When Co6Cu (space group R-3m) (+2% biaxial strain in the (0001) plane) is calculated with PBEsol, the magnetic moment per atom is 1.4 μ_B/atom.
We ran PBEsol on O8TaV3 (space group Amm2) (-0.5% uniaxial deformation along [010]) and found that its magnetic moment per atom is 0.3 μ_B/atom.
As measured, Fe2C (ε) has a saturation moment per atom of 1.15 μB. When η-diiron carbide (collinear AFM, moments changing sign from one (100) plane to the next) is calculated with PBEsol, the magnetic moment per atom is 0.0 μ_B/atom.
Experimentally, CoPt (P4/mmm) at ambient pressure has a net moment of 1.2 μB/atom. When L10 CoPt (at 3 GPa) is calculated with r2SCAN, the magnetic moment per atom is 1.2 μ_B/atom.
We ran PBE on CdMnS2 (space group Cm) and found that its magnetic moment per atom is 0.0 μ_B/atom.
When Cr2O6Te (space group P42/mnm) is calculated with PW91 (remark: not the ground state), the magnetic moment per atom is 0.6 μ_B/atom.
We ran PBE on Co20In3B6 (space group Fm-3m) and found that its magnetic moment per atom is 0.7 μ_B/atom.
When Mn2Ta2O7 (space group Fd-3m) is calculated with PW91+U (remark: not the ground state), the magnetic moment per atom is 0.9 μ_B/atom.